Calculated properties

Crystal, Symmetry, Case, measured, Functional, Remark, Mean atomic volume [Å³/atom]
LiNbF3, "P6_3/mmc, no. 194", -, -, r2SCAN, -, 17.6
Ti3VO6, Pm, +1% uniaxial strain along [010], -, PET-OMat-S (machine-learned potential), doubtful: it relaxed to a cell whose proportions differ from the given one's by over 8%, 11.5
LiSb2, "Cmcm, no. 63", biaxially strained by +1.5% in the (100) plane, -, PBEsol, -, 23.9
Hf4WC5, "R-3m, no. 166", +2.4% [0001] uniaxial strain, -, PBE, -, 12.0
InCuO, "Pma2, no. 28", -, -, optB88-vdW, doubtful: it relaxed to a cell whose proportions differ from the given one's by over 8%, 17.3
matlockite-type BaFBr, "P4/nmm, no. 129", -, volume 25.20 Å³/atom (diffraction), r2SCAN, -, 25.4
Sn2PtS4Se2, "P3m1, no. 156", pressure: 1 GPa, -, PET-OMAD-S+D3(BJ) (machine-learned potential), -, 19.5
MnIrB2P2, "P1, no. 1", pressure: 2 GPa, -, PET-OMat-S (machine-learned potential), doubtful: this method may have relaxed the cell to another structure than the given one, 11.2
Ba2RuVO6, P4/mmm, +2% uniaxial strain along [110], -, PBE, -, 13.0
Bi2S2Te, "I4_1md, no. 109", -, -, MACE-MPA-0+D3(BJ) (machine-learned potential), -, 31.8
CdSnZn2O4, "Imm2, no. 44", pressure: 7.5 GPa, -, PBE+D3(BJ), -, 13.2
HfZrCN, "P2/m, no. 10", "P2/m-type order, 67% pairs of dissimilar atoms", -, PW91, -, 12.5